An atomically thin sheet of WSSe (uniaxial Δa/a$_0$ = +1.5% at fixed transverse dimensions, with a the shortest lattice vector) was studied in WC (remark: doubtful), where its ionization potential equals 5.06 eV.
Within PBEsol, rhombohedral La$_2$PbZrO$_6$ in R32 is found to have a ΔH$_f$ of -2.73 eV/atom.
Within HSE06@PBE, trigonal LiBS$_2$ in P3m1 (+2% [0001] uniaxial strain) is found to have a theoretical lowest direct band-gap energy E$_{dir}$ of 2.419 eV.
W4S5Te3 in P3m1 (+1% uniaxial strain along [1-100]) was studied in PBE+D3(BJ), where its average transverse strain equals -0.229 %.
Nb$_2$AlC MAX phase (at 6 gigapascals) was studied in PBE, where its density of electronic states g(E) within roughly 0.2 eV on either side of the Fermi level equals 0.386 states/eV per atom.
Within mBJ, hexagonal CaSrPt$_2$O$_6$ in P$\bar{6}$m2 is found to have an electron band mass of 1.28 m₀.
Within PBE, orthorhombic Cs$_2$TaNbO$_6$ in Pmm2 (remark: doubtful) is found to have an orientationally averaged effective hole mass (harmonic average) of 1.669 m₀.
rhombohedral PdNi in R$\bar{3}$m was studied in AM05, where its magnetization M equals 0.51 Bohr magnetons per atom.
trigonal CdZnSe$_2$ in P3m1 was studied in PBE+D3, where its volume per atom equals 25.4 Å3/atom.
Sr6CN2Se in P4/mmm was studied in PBE, where its ΔH$_f$ equals -0.35 eV/atom.
Within MACE-MPA-0 (machine-learned potential), monoclinic Ni$_2$InSb in P2$_1$ (at 3 gigapascals) is found to have a volume per atom of 16.2 Å3/atom.
Within PBE, monoclinic SnCSi$_2$O$_8$ in C2 (under biaxial strain of -1.5% in the (010) plane) is found to have a volume per atom of 12.5 Å3/atom.
Sr2HfTiO6 in P4/mmm (+2% biaxial strain in the (001) plane, other dimensions held) was studied in PBEsol, where its strain-induced change in total energy equals 12.86 meV/atom and its average of the two in-plane principal stresses (tension taken as positive) equals 7.994 GPa.
Within optB88-vdW, rhombohedral ScSbSe$_2$Te in R3m is found to have a theoretical lowest direct band-gap energy E$_{dir}$ of 0.703 eV.
orthorhombic H$_2$Hg$_2$SiO$_5$ in Imm2 was studied in MACE-MPA-0 (machine-learned potential) (remark: doubtful: it relaxed to a cell whose proportions differ from the given one's by over 8%), where its lowest optical-branch frequency at the BZ center (negative for an imaginary mode) equals -101.5 cm-1.
cubic CeZr$_3$ in Pm$\bar{3}$m was studied in r2SCAN, where its DOS at E$_F$ equals 1.608 states/eV per atom and its ⟨v$_F$⟩ equals 3.403 10⁵ m/s.
Fe5Ni in Cmmm (at 7.5 GPa) was studied in PBEsol, where its density of electronic states g(E) within roughly 0.2 eV on either side of the Fermi level equals 1.151 states/eV per atom, its degree of spin polarisation around E$_F$ equals -22.31 % and its largest on-site spin moment equals 2.471 μ_B.
Within PBE, orthorhombic WB$_4$ in Immm (under biaxial strain of -0.75% in the (001) plane) is found to have a density of electronic states g(E) within roughly 0.2 eV on either side of the Fermi level of 0.086 states/eV per atom.
gamma-MgH2 in Pbcn (+2% biaxial strain in the (001) plane) was studied in TPSS, where its electron band mass equals 0.43 m₀.
Within PBEsol, La2IrSn4 in Amm2 (+2% biaxial strain in the (010) plane) is found to have an a of 4.650 Å, a lattice constant b of 4.511 Å, a lattice parameter c of 17.78 Å, a ρ of 8.416 g/cm^3, a mean distance to the closest neighbouring atom of 2.871 Å and a shortest Sn–X distance (X in the first shell) of 2.573 Å.
As measured, Ti (P63/mmc) has a volume of 17.64 Å³/atom (diffraction). Within PBEsol, cubic Ti in Fm$\bar{3}$m is found to have a volume per atom of 16.7 Å3/atom.
orthorhombic SnSiS$_2$F$_2$ in Pmn2$_1$ was studied in rev-vdW-DF2, where its ΔH$_f$ equals -1.47 eV/atom.
As measured, Mg3CdTe4 (alloy, F-43m) has a band gap of 2.8 eV (film). Within HSE06@PBE, cubic Mg$_3$CdTe$_4$ in P$\bar{4}$3m (strained +3.38% in shear between [001] and [110]) is found to have a theoretical band gap of 2.40 eV.
Ba3HfSn2O9 in P4/mmm (+1% uniaxial strain along [110]) was studied in HSE06@PBE, where its theoretical band gap equals 3.21 eV.